Simulation summary

* ScAgSn (P-62m): DFT-PBEsol formation energy from the elements -0.53 eV atom⁻¹
* SrCuP (strontium copper phosphide) (P6₃/mmc), Ni incorporated on the Cu sublattice (Ni_Cu), with 25% nickel: optB88-vdW electronic density of states near the Fermi level (within about 0.4 eV) 0.253 states/eV per atom
* zirconium titanate (ZrTiO₄) (Pmma): DFT-PBEsol theoretical energy band gap 2.03 eV [lab value: ZrTiO4 (alloy, Pbcn): band gap = 3.65 eV (diffuse reflectance at room temperature)]
* SrCaPBr (P4/mmm), (110) surface, 9.2 Å film: PBEsol+D3(BJ) (remark: doubtful: it includes the strain energy of another functional's geometry) surface energy per unit area 0.58 J m⁻²
* beta-diniobium nitride (P-31m), neutral vacancy on the N sublattice (V_N) (site 2 of 2), 27-atom host supercell, N-rich regime: DFT-PBE formation enthalpy 3.75 eV
* rock-salt InN (Fm-3m): DFT-PBEsol a-axis length 4.640 Å, ρ 8.563 g/cm³, mean NN distance 2.320 Å, average nearest-neighbor distance around In (CN = 6) 2.320 Å [lab value: InN (P63mc): density = 6.88 g/cm³]
* InGa3Al2P6 (Pmm2), neutral P vacancy (site 3 of 4), 24-atom cell: DFT-PBE (remark: doubtful: the moment doesn't fit the electron count, so bands are partly filled on this k-mesh) total magnetic moment per cell 0.553 μB, largest local spin magnetic moment μ_spin 0.050 μB
* AgCu (P4/nmm), Cd substituting for Cu, 6.25% Cd: DFT-r2SCAN (remark: doubtful: the k-mesh, or the interpolation on it, may be too coarse) electronic density of states near the Fermi level (within about 0.4 eV) 0.279 states/eV per atom
* antifluorite Rh₂As, Sb incorporated on the As sublattice (Sb_As), substitution level 1/8: DFT-r2SCAN energy of substitution 0.62 eV
* Hf₃Zr₃C₄N₂ (P321): PET-MAD-S 1.6 (machine-learned potential) bulk modulus B 219 GPa
* RbInTe₂ (rubidium indium telluride) (I4/mcm), (101) surface, film 5.6 angstroms in thickness: HSE06@PBE theoretical min. direct gap 2.788 eV
* NaCl-type calcium selenide, (001) surface, film 5.9 angstroms in thickness: HSE06@PBE theoretical energy band gap 3.66 eV [lab value: bulk CaSe (NaCl structure, Fm-3m): band gap = 3.85 eV (2 K, indirect, X-Gamma)]